crystal  space group  system  measured  functional  remark  result
HfFeGe  P63/mmc  -  -  WC  -  density of states within about 0.2 eV of the Fermi energy 0.852 states/eV per atom; DOS spin polarization near E_F -5.11 %; maximum atom-resolved spin moment 0.516 μB
chalcopyrite lithium indium disulfide  -  -  LiInS2 (Pna21): volume 22.43 Å³/atom (diffraction)  PBEsol  -  V/N 22.5 Å³/atom
MgHg4Se2Te3  I-4m2  -  -  HSE06  -  theoretical bandgap energy 0.46 eV
Cu4NpO5  I4/m  -  -  PBEsol  -  G_H 11.74 GPa; Young's modulus (Voigt–Reuss–Hill average) 34.38 GPa; elastic stiffness constant C11 225.4 GPa; elastic stiffness constant C12 186.9 GPa; elastic stiffness constant C13 138.6 GPa; elastic stiffness constant C33 146.5 GPa
Pb4Sn2STe5  P3m1  -  -  r2SCAN  -  formation energy per atom -0.44 eV/atom
PbMg2S3  P3m1  -  -  LDA  doubtful: it includes the strain energy of another functional's geometry  formation energy per atom -1.08 eV/atom
MoRh  Pmma  -  -  r2SCAN  -  density of states within about 0.4 eV of the Fermi energy 0.653 states/eV per atom
Ru2FeNiAl4  P4mm  -  -  PBEsol  -  transverse wave speed c_T in a polycrystalline solid 3.925 km/s; elastic-constant Debye temperature T_D 561.1 K
KPH  P1  +3% uniaxial strain along [100], other dimensions held  -  PBEsol  -  mean NN distance 1.865 angstrom; shortest bond length from K to its first coordination sphere 2.668 angstrom; maximum first-shell bond length around potassium 2.726 angstrom
Sr2VNbO6  C2/m  spins alternating (001) planes  -  PBEsol  -  volumetric mass density 5.712 g/cm³; mean NN distance 2.086 angstrom
Co3Pt3Cu  Cm  -  -  EAM (force field)  -  G_H 54.60 GPa; Young's modulus (Voigt–Reuss–Hill average) 150.7 GPa; Poisson's ratio (Voigt–Reuss–Hill average) 0.380; isotropic aggregate V_P 4.257 km/s; transverse wave speed c_T in a polycrystalline solid 1.871 km/s; elastic-constant Debye temperature T_D 270.6 K
GePb10C3  R3m  -  -  r2SCAN+rVV10  doubtful: it includes the strain energy of another functional's geometry  formation energy per atom 0.85 eV/atom
C6H12Cl2HgN4S3  P-1  -  -  SevenNet-0+D3(BJ) (machine-learned potential)  -  formation energy per atom -0.25 eV/atom
In4Ga2Te3Se3  P3m1  -  -  PET-MAD-S 1.6+D3(BJ) (machine-learned potential)  -  formation energy per atom -0.54 eV/atom
SmAuO2  R-3m  -  -  MACE-MPA-0 (machine-learned potential)  -  elastic stiffness constant C44 15.27 GPa; Poisson's ratio (Voigt–Reuss–Hill average) 0.371; isotropic aggregate V_P 4.054 km/s; transverse wave speed c_T in a polycrystalline solid 1.837 km/s; elastic-constant Debye temperature T_D 235.5 K
C10H15N3O8  P1  -  -  r2SCAN+D3(BJ)  doubtful  electron band mass 5.13 m_0
antimonic oxide  C2/c  -  -  HSE06  -  theoretical minimum direct band gap 2.252 eV
C4F12O5Sb2  C2/c  at 2 GPa  -  rVV10  without LO-TO splitting  highest optical phonon frequency at Γ 1577 cm^-1
Ta4Co  Ibam  -  -  EAM (force field)  doubtful: it relaxed to a cell whose proportions differ from the given one's by over 8%; without LO-TO splitting  highest optical phonon frequency at Γ 312 cm^-1
Zn4SSeTe2  I-42m  -  -  HSE06  -  lowest photon energy hν with α ≥ 10 μm⁻¹ 3.421 eV; optical reflectivity at a wavelength of 589 nm 24.23 %; refractive index at 589 nm 2.936; optical extinction coefficient at a wavelength of 589 nm 0.093; refractive index at 193 nm 2.322; optical extinction coefficient at a wavelength of 193 nm 2.530
CaTe2O5  C2/c  -  -  MS1  -  theoretical bandgap energy 3.29 eV
CaO6Cl2  C2/c  -  -  HSE06  -  theoretical bandgap energy 6.66 eV
caesium hexafluoromanganate(IV)  P-3m1  +2% biaxial strain in the (0001) plane  -  LDA  -  magnetization M 0.33 Bohr magnetons per atom
Na2WBr6  Fm-3m  -  -  HSE06  -  theoretical bandgap energy 0.00 eV